YScTa2O8 (space group P2), neutral O interstitial, 24-atom cell, from the pure elements by r2SCAN -> formation enthalpy 1.28 eV
cubic aluminium nitride (space group F-43m, no. 216), neutral N vacancy defect (Vac_N), 54-site supercell by PBEsol (remark: doubtful: the moment doesn't fit the electron count, so bands are partly filled on this k-mesh) -> cell spin magnetic moment 0.784 Bohr magnetons, largest single-site spin moment (m_max) 0.009 Bohr magnetons
Ba2CaPbZr4O12 (space group I4/mmm) by PBE (remark: doubtful) -> reciprocal of the direction-averaged inverse hole effective mass 1.327 m₀
ordered Mg₀.₂₅Zn₀.₇₅O (space group Pm-3m, no. 221) by PBE -> mean atomic volume 10.1 Å3/atom
ordered InTe₀.₇₅S₀.₂₅, 2D slab by PBE0@PBE (remark: doubtful) -> EA 3.69 eV
2H-tungsten disulphide, 2D slab, N = 2 layers by HSE06@PBE -> computed E_gap 1.97 eV [measured: WS2 (monolayer, P63/mmc): band gap 2.5 eV (monolayer, film, scanning tunnelling spectroscopy)]
ordered PbTe₀.₂₅Se₀.₇₅, 2D slab by PET-OMAD-S (machine-learned potential) (remark: doubtful: the cell and its end members may not have kept one structure) -> mixing energy relative to isostructural PbSe and PbTe sheets 14.77 meV per atom
Al₄SiO₈ (space group C2/m, no. 12) by PBEsol -> minimum interatomic distance 1.733 Å
MnNiAl (11-20) (space group P6₃/mmc, no. 194), thickness t = 8.3 Å by PBE -> work function 4.72 eV
B1 calcium sulphide (001), thickness t = 14.1 Å by PBEsol -> average nearest-neighbor distance ⟨d_NN⟩ 2.794 Å, distance between the top and bottom atomic planes of the slab 11.34 Å, minimum interatomic distance 2.758 Å
In2AlGa3Se4S2, sheet by r2SCAN -> mixing energy relative to isostructural InGa₂Se₂S and InAl₂Se₂S sheets -6.497 meV per atom
YPt₂Ga₂ (100) (space group I4/mmm, no. 139), thickness t = 8.3 Å by PBE -> near-Fermi-level density of states (DOS, window half-width ≈ 0.2 eV) 0.540 states/eV per atom
CaYAgGe (100) (space group C2/m, no. 12), thickness t = 11.0 Å by MACE-MPA-0 (machine-learned potential) -> γ_surf 0.59 J/m²
Hf₂Sn₆PS₁₅ (space group Cm, no. 8), pair in the far arrangement by r²SCAN+D3(BJ) (remark: doubtful: it includes the strain energy of another functional's geometry) -> pair interaction energy E_int (negative values indicate attraction) 0.250 eV
MgPd, thin film exposing the (110) face, ≈9 Å thick, Mg → In substitution at the outermost Mg sites by PBE -> average nearest-neighbor distance ⟨d_NN⟩ 2.731 Å, thickness between the outermost atoms 7.161 Å, shortest interatomic distance between a substituted site and the remainder of the film 2.769 Å
molybdenum mononitride (MoN) (space group P6₃/mmc, no. 194), (11-20) surface, thickness t = 4.3 Å by LDA -> work function 4.58 eV [measured: MoN (phase not stated): work function 5.33 eV (capacitor top electrode material)]
silicon dioxide (SiO₂) (space group I-4, no. 82), (110) surface, thickness t = 12.3 Å by LDA -> computed E_gap 3.77 eV [measured: bulk SiO2 (amorphous, fused silica): band gap 9.0 eV (298 K)]
rhombohedral elemental antimony (0001) (space group R-3m, no. 166), thickness t = 11.0 Å by PBEsol -> near-Fermi-level density of states (DOS, window half-width ≈ 0.2 eV) 0.077 states/eV per atom
ordered Ge₀.₅Si₀.₅O₂ (space group C222₁, no. 20), neutral interstitial O (Oᵢ), supercell size: 24 atoms, reference: pure elements by r2SCAN (remark: doubtful: it includes the strain energy of another functional's geometry) -> formation enthalpy 1.90 eV
InAl₂Sb₃ (space group I-4m2, no. 119) by PBEsol -> formation enthalpy -0.09 eV per atom
AlCu (10-10) (space group R-3m, no. 166), thickness t = 6.4 Å by LDA -> near-Fermi-level density of states (DOS, window half-width ≈ 0.2 eV) 0.322 states/eV per atom
Ti₂Ga (11-20) (space group P6₃/mmc, no. 194), thickness t = 9.0 Å by LDA (VWN) -> near-Fermi-level density of states (DOS, window half-width ≈ 0.2 eV) 1.377 states/eV per atom
copper (Cu), thin film exposing the (110) face, slab thickness of about 9 Å by PBEsol -> near-Fermi-level density of states (DOS, window half-width ≈ 0.2 eV) 0.288 states/eV per atom
Y₃Sc₂GaN₆ (space group P3m1, no. 156), neutral antisite Ga on the Sc sublattice (Ga_Sc) (site 1 of 2), supercell size: 36 atoms, reference: pure elements by LDA (remark: doubtful: it includes the strain energy of another functional's geometry) -> formation enthalpy 4.62 eV